Computed values

1. anatase TiO2 in I41/amd, No. 141, +2% biaxial strain in the (001) plane: r2SCAN meta-GGA volume 12 Å³/atom [observed: unstrained TiO2 (I41/amd): volume = 11.36 Å³/atom (diffraction)]
2. C12H6N2O2S2 in P21/c, No. 14, at 4 GPa: GW (G₀W₀@r²SCAN) calculated band gap 2.1 eV
3. CaPdAu in Imma, No. 74: HISS calculated band gap 0.0 eV
4. RuPd2Si4 in R-3m, No. 166: SG4 density of states within about 0.2 eV of the Fermi level 0.376 states/eV per atom
5. MgZn2O3 in I-4m2, No. 119: AM05 calculated smallest direct gap 1.459 eV [observed: MgZn2O3 (alloy, P63mc): band gap = 3.99 eV (film, optical transmission)]
6. LiMn3Zn2O8 in C2/c, No. 15: r2SCAN meta-GGA magnetic moment 0.7 μB/atom
7. TlPbI2Br in Pmmm, No. 47, at 0.5 GPa: r2SCAN meta-GGA longest distance from Br to its first shell of neighbours 2.855 Å, change in volume -2.747 %
8. URh2Si2 in Fmmm, No. 69, +2.25% biaxial strain in the (110) plane: r2SCAN meta-GGA magnetic moment 0.0 μB/atom
9. Ag2CuAl5 in Cmmm, No. 65, -0.75% biaxial strain in the (010) plane: PET-MAD-S 1.6 (machine-learned potential) volume 15 Å³/atom
10. Cs2CoSeSF in Cm, +2% uniaxial strain along [11-20]: DFT (PBEsol) (remark: doubtful) hole mass (harmonic mean over directions) 3.034 m_e
11. HfTiAg3 in P4mm, on the lattice of HfTiCu3: r2SCAN meta-GGA magnetic moment 0.1 μB/atom
12. chalcopyrite AgInSe2 in I-42d, +1.6% uniaxial strain along [001]: DFT (PBEsol) energy relative to the unstrained cell 0.490 meV/atom, uniaxial stress, positive in tension 0.395 GPa
13. alpha-B2O3, +3% uniaxial strain along [0001], other dimensions held: r2SCAN meta-GGA (remark: doubtful) hole mass (harmonic mean over directions) 3.627 m_e
14. Ti3TaSe8 in P-3m1, No. 164, on the lattice of Hf3TaSe8: HSE06 hybrid DFT calculated band gap 0.0 eV
15. ordered Si2.5Sn1.5C in Cm, No. 8: r2SCAN meta-GGA volume 19 Å³/atom
16. MnGeTe3 in R-3, No. 148, spins alternating (10-10) planes: HSE06 hybrid DFT calculated band gap 0.0 eV